Calculated properties

GW (G0W0@PBE) gives rock-salt CsF (Fm-3m) a theoretical band gap of 8.07 eV. As measured, it has a band gap of 9.8 eV (NaCl structure).

SevenNet-l3i5 (machine-learned potential) gives CaCuPbO4 (I4mm) a lowest zone-centre optic mode frequency (negative when imaginary) of -83.86 cm^-1.

DFT (r2SCAN) predicts that In$_4$PAs$_2$Sb (Amm2) (uniaxial strain ∥ [010]: +0.8%) has an E$_{strain}$ of 0.435 meV/atom and a uniaxial stress σ (positive in tension) of 0.589 GPa.

DFT (PBE) predicts that Ca2AsCl (P3m1) (remark: doubtful) has a m$_e$* of 0.34 m₀.

hybrid DFT (HSE06) gives SrSc$_2$TiO$_6$ (Pmc2$_1$) a theoretical direct band gap of 3.922 eV.

DFT (PBE) predicts that zinc-blende SnGe (uniaxial strain ∥ [111]: -1%) has an average volume per atom of 29.8 Å^3/atom.

DFT (PBEsol) predicts that InAgBr$_2$ (R3m) (constrained to the AuAgBr$_2$ lattice) has an average nearest-neighbor distance of 2.797 angstrom and an average distance from the In site to its 4 nearest neighbors of 2.971 angstrom.

MS2 predicts that PtNi$_3$Si$_4$ (R3) (under an applied pressure of 12 GPa) has a theoretical band gap of 0.00 eV.

Stillinger-Weber (force field) predicts that CdZn$_5$S$_5$Se (P3m1) (+1.6% (10$\bar{1}$0) biaxial strain, out-of-plane dimension fixed) has an E$_{strain}$ of 5.929 meV/atom and an average in-plane normal stress (+ tensile, − compressive) of 2.664 GPa.

PBE+U predicts that Rb$_3$FeSn$_2$O$_7$ (C2/c) has a largest single-site spin moment (m$_{max}$) of 4.220 μB.

DFT (PBEsol) gives ZrTiN2 (R-3m) an E$_{form}$ of -1.98 eV atom⁻¹.

DFT (PBE) gives HfZrTi$_2$O$_8$ (Pm) (under biaxial strain of -0.8% in the (001) plane) an E$_{strain}$ of 0.813 meV/atom and an average in-plane normal stress (+ tensile, − compressive) of -0.785 GPa.

DFT-LDA gives Ca$_2$BiNbO$_6$ (Pmm2) (remark: doubtful: it includes the strain energy of another functional's geometry) an E$_{form}$ of -2.62 eV atom⁻¹.

DFT (PBEsol) predicts that cobalt (Co) (Fm$\bar{3}$m) has an average volume per atom of 10.4 Å^3/atom. Experiment gives it a volume of 11.13 Å³/atom (291 K, diffraction).

DFT (PBEsol) gives HZO (HfZrO$_4$) (P2$_1$/c) (under biaxial strain of +3% in the (001) plane) (remark: doubtful) an E$_{strain}$ of 22.30 meV/atom.

DFT (r2SCAN) gives Na$_3$Cl$_2$Br (P$\bar{6}$m2) (under biaxial strain of -1.5% in the (0001) plane) an E$_{strain}$ of 2.762 meV/atom and an average in-plane normal stress (+ tensile, − compressive) of -0.939 GPa.

DFT (PBE) gives a freestanding sheet of WMoS$_4$ (under an in-plane biaxial strain of +1%) a theoretical band gap of 1.50 eV.

r²SCAN+D3(BJ) predicts that silica (SiO$_2$) (I4$_1$/amd) (remark: doubtful: it includes the strain energy of another functional's geometry) has a relative energy E$_{rel}$ (reference: P6222 structure) of 167.8 meV/atom.

DFT (PBEsol) predicts that baddeleyite-type TiO2 (P21/c) (+1.6% biaxial strain in the (001) plane) has an a of 4.860 angstrom, a cell parameter along the b axis of 4.944 angstrom, a unit-cell parameter c of 4.962 angstrom, a crystallographic density D$_x$ of 4.532 g/cm3, an average nearest-neighbor distance of 1.933 angstrom and a shortest O–neighbor distance in the first coordination shell of 1.893 angstrom. When unstrained TiO2 (akaogiite, P21/c) is measured, the density is 4.72 g/cm³.

GW (G0W0@PBE) gives aluminum nitride (AlN) (F$\bar{4}$3m) a theoretical direct band gap of 5.762 eV. Experiment gives AlN (F-43m) a smallest direct gap of 5.93 eV (film, spectroscopic ellipsometry).

DFT (r2SCAN) gives Mn6AgCu2O12 (P-3) a net spin moment of 1.00 μB per atom.

DFT (PBEsol) predicts that NiAs-type scandium monotelluride (under biaxial strain of +2% in the (0001) plane) has a lowest zone-centre optic mode frequency (negative when imaginary) of 119.5 cm^-1.

rev-vdW-DF2 gives Ge$_2$BiGaTe$_5$ (P3m1) (ordered P3m1 structure with 40% unlike-atom pairs) an a of 4.200 angstrom, a unit-cell parameter c of 17.20 angstrom, a crystallographic density D$_x$ of 6.712 g/cm3 and an average nearest-neighbor distance of 2.910 angstrom.

DFT (PBE) predicts that La$_2$MnAlO$_6$ (P4/mmm) (remark: doubtful) has a N(E) within ~0.2 eV of E$_F$ of 0.159 states/eV per atom, a spin polarisation in the vicinity of the Fermi level of -29.42 % and a largest single-site spin moment (m$_{max}$) of 3.148 μB.